KTe (space group Pbam, no. 55)
functional: DFT (PBEsol)
mean atomic volume: 34.2 Å³/atom
lab value: KTe (P63/mmc): volume = 42.70 Å³/atom (diffraction)

LuYH₄ (space group P4/nmm, no. 129), 2/2 SL
functional: DFT (r2SCAN)
mean atomic volume: 11.0 Å³/atom

GaPO₄ (space group I4̄, no. 82)
functional: DFT (PBEsol)
mean atomic volume: 15.1 Å³/atom
lab value: GaPO4 (P3121): volume = 12.60 Å³/atom (173 K, diffraction)

SnSrK₂Te₄ (space group I4̄2m, no. 121), +0.75% uniaxial strain parallel to [100]
functional: DFT (PBEsol)
mean atomic volume: 35.2 Å³/atom

Pt3Cd2 (space group P-3m1)
functional: DFT (r2SCAN)
mean atomic volume: 16.6 Å³/atom

Sc4IrAu (space group P4/mmm)
functional: DFT (PBEsol)
mean atomic volume: 20.0 Å³/atom

Al3BP3N (space group Pmm2)
functional: DFT-LDA
mean atomic volume: 15.1 Å³/atom

Li9BiSb2 (space group Immm)
functional: DFT-LDA
mean atomic volume: 16.8 Å³/atom